{"formula": "trigonal Ga2CS", "sg": "P3m1", "xc": "LDA", "volume [Å³ per atom]": 15.4}
{"formula": "cubic Sn3N4", "sg": "I-43d", "xc": "PET-OMat-S+D3(BJ) (machine-learned potential)", "volume [Å³ per atom]": 14.8}
{"formula": "Sn4CGe3", "sg": "Amm2", "xc": "PET-OMat-S (machine-learned potential)", "volume [Å³ per atom]": 26.3}
{"formula": "tetragonal YScAl2N4", "sg": "P4/mmm", "xc": "PET-OMAD-S (machine-learned potential)", "volume [Å³ per atom]": 10.9}
{"formula": "rock-salt BaS", "sg": "Fm-3m", "xc": "PW91", "volume [Å³ per atom]": 33.5, "observed": "volume 32.58 Å³/atom (diffraction)"}
{"formula": "tetragonal Pb2HfNbO6", "sg": "I4mm", "xc": "PBEsol", "volume [Å³ per atom]": 13.7}
{"formula": "cubic Zn3As2", "sg": "Ia-3", "case": "(001) in-plane biaxial strain of -2%", "xc": "PET-OMat-S (machine-learned potential)", "volume [Å³ per atom]": 20.8, "observed": "unstrained Zn3As2 (Pn-3m): volume 19.61 Å³/atom (diffraction)"}
{"formula": "W3SeO12", "sg": "Pmm2", "xc": "PBEsol", "volume [Å³ per atom]": 13.4}
{"formula": "monoclinic Pt2Ni2SiGe3", "sg": "Pm", "case": "(010) in-plane biaxial strain of -1.5%", "xc": "SevenNet-0 (machine-learned potential)", "volume [Å³ per atom]": 14.8}
{"formula": "purple plague (AuAl2)", "case": "P = 20 GPa", "xc": "MACE-MPA-0 (machine-learned potential)", "volume [Å³ per atom]": 16.3, "observed": "AuAl2 (Fm-3m) at ambient pressure: volume 18.00 Å³/atom (diffraction)"}
{"formula": "trigonal CSi11", "sg": "P3m1", "xc": "PBEsol", "volume [Å³ per atom]": 18.4}
{"formula": "orthorhombic RuCo2PdSi8", "sg": "Pmmm", "xc": "PBEsol", "volume [Å³ per atom]": 13.8}
{"formula": "hexagonal LiMg2", "sg": "P6_3/mmc", "case": "uniaxial [0001] strain of -2%", "xc": "MEAM (force field)", "volume [Å³ per atom]": 21.4}
{"formula": "trigonal In2Ga2SSe3", "sg": "P3m1", "xc": "PBE+D3(BJ)", "volume [Å³ per atom]": 26.0}
{"formula": "cubic ordered Nb0.5Ta0.5", "sg": "Pm-3m", "xc": "LDA", "volume [Å³ per atom]": 17.4}
{"formula": "orthorhombic Ge5Si", "sg": "Imm2", "case": "uniaxial [100] strain of -1%", "xc": "GFN1-xTB (tight binding)", "volume [Å³ per atom]": 23.8}
{"formula": "tetragonal Sr2TiZrO6", "sg": "P4/mmm", "xc": "MACE-MPA-0 (machine-learned potential)", "volume [Å³ per atom]": 13.6}
{"formula": "cubic Zr3AlN", "sg": "Pm-3m", "xc": "PBEsol", "volume [Å³ per atom]": 17.2}
{"formula": "GeSi3O8", "sg": "C2", "xc": "PBE", "volume [Å³ per atom]": 15.4}
{"formula": "wurtzite HgSe", "xc": "SCAN", "volume [Å³ per atom]": 29.2, "observed": "HgSe (F-43m): volume 28.07 Å³/atom (diffraction)"}
{"formula": "zinc-blende GaP", "xc": "r²SCAN+D3(BJ)-ATM", "volume [Å³ per atom]": 20.0, "observed": "volume 20.24 Å³/atom (diffraction)"}
{"formula": "tetragonal Sr2HfZrO6", "sg": "I4/m", "xc": "r2SCAN", "volume [Å³ per atom]": 13.8}
{"formula": "trigonal ordered In0.5Al0.5N", "sg": "P3m1", "xc": "optB88-vdW", "volume [Å³ per atom]": 13.3}
{"formula": "monoclinic CoNi3Ge2Si2", "sg": "Pm", "xc": "PBE", "volume [Å³ per atom]": 12.9}
{"formula": "orthorhombic W4Mo3", "sg": "Fmmm", "case": "(001) in-plane biaxial strain of +1%", "xc": "PET-OMat-S (machine-learned potential)", "volume [Å³ per atom]": 16.2}
{"formula": "orthorhombic Mg2ScV", "sg": "Pmmm", "case": "spin-paired calculation", "xc": "PW91", "volume [Å³ per atom]": 19.8}
{"formula": "orthorhombic Pb2TiHfO6", "sg": "Amm2", "xc": "PW91", "volume [Å³ per atom]": 13.8}
{"formula": "monoclinic ordered Ge0.3125Si0.6875", "sg": "Pm", "case": "(001) in-plane biaxial strain of +0.5%", "xc": "PBE", "volume [Å³ per atom]": 21.6}
{"formula": "LaNi3Pb2", "sg": "P6/mmm", "case": "at 4.5 GPa", "xc": "SevenNet-l3i5 (machine-learned potential)", "volume [Å³ per atom]": 18.8}
{"formula": "IrCo2", "sg": "C2/m", "xc": "PBE", "volume [Å³ per atom]": 12.3}
{"formula": "orthorhombic ordered Al0.5Ga0.5As", "sg": "Pmn2_1", "xc": "PBEsol", "volume [Å³ per atom]": 23.0}
{"formula": "orthorhombic Pt3GeSi", "sg": "Cmcm", "case": "(001) in-plane biaxial strain of -2%", "xc": "PBE", "volume [Å³ per atom]": 15.6}